First-principles data

With Stillinger-Weber (force field), we obtain for Cd7HgSe8 (P3m1) a shear modulus (Hill average) of 29.44 GPa, a Young's modulus (Hill average) of 74.59 GPa, an elastic constant C11 of 94.61 GPa, an elastic constant C12 of 34.61 GPa, an elastic constant C13 of 30.67 GPa and an elastic constant C33 of 98.56 GPa. When SnSb2Te4 (R-3m) is measured, the formation enthalpy is -140.4 kJ/mol (298 K, EMF). Calculations on SnSb2Te4 (R-3m) with DFT-LDA yield an energy of formation of -0.18 eV/atom. In the lab, CdS (hexagonal, P63mc) shows a band gap of 2.42 eV. Calculations on cadmium monosulfide (CdS) (P3m1) with LAK yield a calculated band gap of 1.89 eV. With DFT (PBE), we obtain for Cu3In2AlO6 (C2/m) (at 12 GPa) a volume of 11.9 Å³/atom. Calculations on Zn7S4Se3 (R3m) (R3m-ordered, unlike-pair fraction 43%) with r2SCAN meta-GGA yield an energy relative to the R3m order with 29% unlike pairs of 0.130 meV/atom. Calculations on Pt3Ni3Al2 intermetallic (Pmmm) (+2.4% (001) biaxial strain, out-of-plane dimension fixed) with EAM (force field) yield an energy relative to the unstrained cell of 17.08 meV/atom and a mean in-plane stress, positive in tension of 8.170 GPa. In experiments on CsCu2Br3 (Cmcm) at ambient pressure, the optical gap is 3.89 eV (powder, photoluminescence excitation peak at room temperature). With GLLB-SC, we obtain for the cesium copper bromide CsCu2Br3 (Cmcm) (at 2 GPa) a calculated band gap of 3.58 eV. When unstrained Li2Te (Fm-3m) is measured, the volume is 22.93 Å³/atom (diffraction). Calculations on antifluorite dilithium telluride (Fm-3m) (+2.25% strain applied along the [001] axis) with PET-MAD-S 1.6 (machine-learned potential) yield a volume of 23.1 Å³/atom. Calculations on cubic potassium metaniobate (-2.4% [111] uniaxial strain, lateral dimensions fixed) with rev-vdW-DF2 (remark: doubtful: the result may have an error that comes from the set-up or the analysis) yield a mean electron mass of 0.38 m_e. With r2SCAN meta-GGA, we obtain for Mn6MoO12 (R-3) a largest spin moment on one atom of 3.840 μB. Calculations on the lanthanum palladium germanide LaPd2Ge2 (I4/mmm) (+3% strain applied along the [100] axis) with SevenNet-0 (machine-learned potential) yield a volume of 20.1 Å³/atom. Calculations on ScGe2NbO6 (Amm2) (-3% biaxial strain in the (001) plane) with GW (G₀W₀@PBE) yield a calculated smallest direct gap of 4.687 eV. With DFT (PBE), we obtain for the calcium magnesium copper sulfide CaMgCuS3 (P-6) (+3% [0001] uniaxial strain, lateral dimensions fixed) a mean distance to the nearest neighbour of 2.413 Å, a shortest distance from Cu to its first shell of neighbours of 2.230 Å and a longest distance from Cu to its first shell of neighbours of 2.230 Å. Calculations on indium monoantimonide (InSb) (Immm) with DFT-LDA yield a density of states within about 0.2 eV of the Fermi level of 0.390 states/eV per atom and a mean Fermi velocity of 12.46 10⁵ m/s. Calculations on Pb4S3Se (R-3m) (at 6 GPa) with DFT (PBE) (remark: doubtful: the gap is so narrow that the bands may be crossed or inverted) yield a calculated smallest direct gap of 0.127 eV. Calculations on In3Al3P2As4 (Cm) with PET-OMat-S (machine-learned potential) yield a volume of 25.4 Å³/atom. When unstrained PbO (P4/nmm) is measured, the band gap is 1.94 eV (300 K, optical absorption). With rev-vdW-DF2, we obtain for alpha-PbO (P4/nmm) (-1% biaxial strain in the (001) plane) a calculated band gap of 1.26 eV. With mBJ, we obtain for Sn4S2TeSe (Pm) ((001)-plane biaxial strain: +2.4%) a calculated band gap of 1.05 eV. With DFT (PBE), we obtain for pyrochlore yttrium hafnate (+2% strain applied along the [001] axis) a volume of 13.4 Å³/atom. With DFT (PBEsol), we obtain for SnMoO5 (Amm2) (at 15 GPa) a volume of 12.9 Å³/atom. With DFT (PBEsol), we obtain for the niobium molybdenum carbide Nb3Mo3C4 (P4mm) (+1.6% (001) biaxial strain, out-of-plane dimension fixed) a density of states within about 0.2 eV of the Fermi level of 0.475 states/eV per atom, an energy relative to the unstrained cell of 12.67 meV/atom and a mean in-plane stress, positive in tension of 10.38 GPa. Calculations on cubic lead(II) titanate (Pm-3m starting model) with WC yield a calculated smallest direct gap of 1.555 eV. Calculations on SnGe3Se3Te (Pm) (+1.5% [010] uniaxial strain, lateral dimensions fixed) with DFT-LDA yield a calculated smallest direct gap of 0.576 eV. With DFT-LDA, we obtain for CaRu2ZrO6 (R32) (at 10 GPa) (remark: doubtful) a volume of 10.1 Å³/atom. With DFT (PBE), we obtain for TaWCo3Cu (R3m) (remark: doubtful: it includes the strain energy of another functional's geometry) an energy of formation of 0.07 eV/atom. Experimentally, CrSi2 (P6222) has a Debye temperature of 793 K (single crystal, from elastic constants, from the single-crystal elastic constants of Nakamura). Calculations on chromium disilicide (CrSi2) (I4/mmm) with MACE-MPA-0 (machine-learned potential) yield an elastic Debye temperature of 772.8 K. Calculations on ZrTi2Zn2Sn2 intermetallic (Fmmm) ((010)-plane biaxial strain: -2%) with DFT (PBE) (remark: doubtful: the average over energy may be far from the value at the Fermi level itself, and can even change the other way) yield a density of states within about 0.2 eV of the Fermi level of 0.715 states/eV per atom. With PET-MAD-S 1.6+D3(BJ) (machine-learned potential), we obtain for the lead tin phosphide PbSnP2 (R3m) ((0001)-plane biaxial strain: +3%) a volume of 32.4 Å³/atom. With PET-OMat-S (machine-learned potential), we obtain for Ni2Al5 intermetallic (R-3m) ((0001)-plane biaxial strain: +1.6%) an energy relative to the unstrained cell of 4.601 meV/atom and a mean in-plane stress, positive in tension of 3.175 GPa. Calculations on In2SbAs (P-4m2) with DFT (PBE) yield a volume of 33.0 Å³/atom. With PET-OMAD-S (machine-learned potential), we obtain for W2Mo intermetallic (Fmmm) an energy of formation of 0.00 eV/atom. Experiment gives unstrained C (diamond, Fd-3m) an electronic permittivity of 5.67 (square of refractive index, optical refractive index) and a refractive index of 2.41 (average index). With DFT (PBEsol), we obtain for 4H diamond (carbon) (P6_3/mmc) (+0.8% strain applied along the [0001] axis) a lowest optical phonon at the zone centre (negative if imaginary) of 387.5 cm⁻¹, a mean electronic relative permittivity of 5.880 and a long-wavelength refractive index (mean over directions) of 2.425.